Simulation summary

Compound; Symmetry; Case; Method; Remark; Result; observed
B5N4P; I-4, tetragonal; -; DFT (PBEsol); -; "harmonic mean of the directional hole effective masses 0.574 m_e; Voigt–Reuss–Hill shear modulus 292.1 GPa; Hill-averaged Young's modulus 666.0 GPa; elastic stiffness coefficient c11 660.5 GPa; elastic stiffness coefficient c12 109.9 GPa"; -
Ba4BrIN2; C2/m, monoclinic; -; DFT (r2SCAN); doubtful; harmonic mean of the directional hole effective masses 1.608 m_e; -
AsCu2Ga6P3Te4; Fmm2, orthorhombic; -; DFT (r2SCAN); -; "harmonic mean of the directional hole effective masses 0.192 m_e; formation energy referenced to the P-4m2 phases of CuGa3As2Te2 and CuGa3P2Te2 0.885 meV atom⁻¹"; -
Zn2SiGeP3Sb; P1; -; optPBE-vdW; -; harmonic mean of the directional hole effective masses 0.175 m_e; -
HgSe; Pnma, orthorhombic; -; rev-vdW-DF2; -; "harmonic mean of the directional hole effective masses 0.575 m_e; Voigt–Reuss–Hill shear modulus 8.97 GPa; Hill-averaged Young's modulus 23.41 GPa; Poisson's ratio (Voigt–Reuss–Hill average) 0.304"; "HgSe (F-43m): shear modulus 14.8 GPa (isotropic average of measured elastic constants), Poisson's ratio 0.361 (isotropic average of measured elastic constants); HgSe (zinc blende, F-43m): hole mass 0.78 m_e"
BCuSe2; Pna21, orthorhombic; -; DFT (PBEsol); -; "harmonic mean of the directional hole effective masses 0.363 m_e; Voigt–Reuss–Hill shear modulus 53.96 GPa; Hill-averaged Young's modulus 137.3 GPa; Poisson's ratio (Voigt–Reuss–Hill average) 0.272; polycrystalline longitudinal elastic wave velocity v_l 5.452 km/s"; -
HfS3Se3Sn2; R3, rhombohedral; -; HSEsol; doubtful; harmonic mean of the directional hole effective masses 0.391 m_e; -
RbLiPbCl6; P312; -; DFT (r2SCAN); doubtful; harmonic mean of the directional hole effective masses 6.837 m_e; -
P2PdS6; C2, monoclinic; two-dimensional crystal, 3-layer; r2SCAN+D3(BJ); -; harmonic mean of the directional hole effective masses 0.708 m_e; -
CuFrLi2Na2P2; C2/m, monoclinic; -; DFT (PBEsol); -; harmonic mean of the directional hole effective masses 0.531 m_e; -
In2Al3P5; R3m; -; DFT (r2SCAN); -; harmonic mean of the directional hole effective masses 0.342 m_e; -
I6Li2Se; R-3, rhombohedral; -; MS0; -; harmonic mean of the directional hole effective masses 0.726 m_e; -